PBE+U run on FeGeO3 clinopyroxene in C2/c finished: cell volume per atom = 11.9 A^3/atom [experimental value: volume 11.41 Å³/atom (diffraction)]
DFT-PBEsol run on BiSbTe₃ in C2 finished: lattice constant a = 11.12 angstrom, unit-cell parameter b = 7.897 angstrom, unit cell dimension c = 7.671 angstrom, volumetric mass density = 7.381 g/cc, ⟨dNN⟩ = 2.928 angstrom, conventional unit cell angle β = 107.6 °